Simulation summary

compound & space group & system & observed & theory & remark & result \\
\hline
tetragonal MgZnO$_{2}$ & No. 122 & biaxially strained by +0.5% in the (100) plane & MgZnO2 (alloy, P63mc): band gap 4.5 eV (film) & HSE06@PBE & - & calculated direct gap E$_{g}$,dir 3.786 eV \\
trigonal Al$_{3}$P$_{2}$As & No. 156 & lattice fixed to that of Ga$_{3}$P$_{2}$As & - & PBE+D3 & - & calculated bandgap energy 1.44 eV \\
NaLiTaNbO6 & R3 & - & - & SevenNet-l3i5+D3(BJ) (machine-learned potential) & - & softest optical mode frequency at q = 0 (negative if unstable) 123.2 1/cm \\
trigonal CuGaO$_{2}$ & No. 156 & lattice fixed to that of CuAlO$_{2}$ & - & DFT (PBEsol) & - & mean carrier speed at the Fermi energy 1.065 10⁵ m/s \\
monoclinic LaYLu$_{2}$O$_{6}$ & No. 6 & - & - & PW91 & doubtful: it includes the strain energy of another functional's geometry & formation energy -3.54 eV per atom \\
Sr3HfSn2O9 & P4/mmm & - & - & MACE-MPA-0 (machine-learned potential) & - & formation energy -2.74 eV per atom \\
monoclinic RuPdNi$_{2}$Ge$_{4}$ & No. 6 & biaxially strained by +0.5% in the (001) plane & - & r2SCAN meta-GGA & - & calculated bandgap energy 0.00 eV \\
orthorhombic ZrNbSiGe & No. 25 & under an applied pressure of 6 GPa & - & DFT-LDA & - & a-axis lattice constant 3.696 Å; cell parameter along the b axis 7.420 Å; lattice constant c 4.716 Å; density 7.315 g/cm3; mean NN distance 2.614 Å; shortest Ge–neighbor distance in the first coordination shell 2.604 Å \\
cubic Sc$_{3}$BPb & No. 221 & - & volume 19.75 Å³/atom (diffraction) & PET-OMAD-S (machine-learned potential) & - & average volume per atom 19.8 Å^3/atom \\
Hf2Ge & I4/mcm & +2% biaxial strain in the (001) plane & - & RPBE & - & average DOS within approximately ±0.2 eV of the Fermi level 0.388 states/eV per atom \\
trigonal YAgOTe & No. 156 & - & - & DFT (PBEsol) & - & formation energy -1.39 eV per atom \\
cubic Cd$_{2}$LiGe & No. 216 & under an applied pressure of 4.5 GPa & - & DFT (PBEsol) & - & calculated bandgap energy 0.00 eV \\
rhombohedral Ru$_{2}$NbN$_{2}$ & No. 160 & - & - & PET-OMAD-S (machine-learned potential) & doubtful: the cell's symmetry or starting geometry may have kept it from a lower structure & formation energy 0.08 eV per atom \\
rhombohedral Hg$_{2}$SSe & No. 166 & - & - & PW91 & - & formation energy -0.22 eV per atom \\
tetragonal BaCu$_{2}$O$_{2}$ & No. 141 & biaxially strained by -3% in the (100) plane & unstrained BaCu2O2 (I41/amd): volume 16.48 Å³/atom (diffraction) & rigid-ion Morse (force field) & - & average volume per atom 15.4 Å^3/atom \\
rhombohedral Ga$_{3}$Al$_{2}$As$_{4}$Sb & No. 160 & - & - & PET-MAD-S 1.6 (machine-learned potential) & - & softest optical mode frequency at q = 0 (negative if unstable) 41.65 1/cm \\
rhombohedral Sc$_{4}$In$_{3}$N$_{7}$ & No. 166 & ordered R$\bar{3}$m structure with 14% unlike-atom pairs & - & PET-OMAD-S (machine-learned potential) & - & softest optical mode frequency at q = 0 (negative if unstable) 70.11 1/cm \\
NbWS3Se & P3m1 & - & - & DFT-LDA & - & formation energy -1.02 eV per atom \\
anatase HfO$_{2}$ & - & - & HfO2 (phase not stated): band gap 5.8 eV & HSE06@PBE & - & calculated bandgap energy 6.24 eV \\
orthorhombic LaNiIn$_{2}$ & No. 65 & +0.75% shear deformation between [001] and [100] & - & DFT-LDA & - & average DOS within approximately ±0.2 eV of the Fermi level 0.707 states/eV per atom \\
rhombohedral BaSrO$_{2}$ & No. 166 & -4.5% (0001) biaxial strain, out-of-plane dimension fixed & - & PBEsol+D3(BJ) & - & static dielectric constant 25.6 \\
2H-SnS$_{2}$ & - & biaxially strained by +1% in the (0001) plane & - & PBEsol+D3(BJ) & - & total energy per atom referenced to zero strain 1.726 meV per atom; average in-plane stress (σ$_{xx}$ + σ$_{yy}$)/2 (tensile > 0) 1.298 GPa \\
tetragonal HfZrGe$_{2}$O$_{8}$ & No. 82 & - & - & r2SCAN meta-GGA & - & calculated bandgap energy 4.72 eV \\
tetragonal AgAuF$_{4}$ & No. 140 & - & volume 15.12 Å³/atom (diffraction) & PET-OMat-S+D3(BJ) (machine-learned potential) & - & average volume per atom 15.1 Å^3/atom \\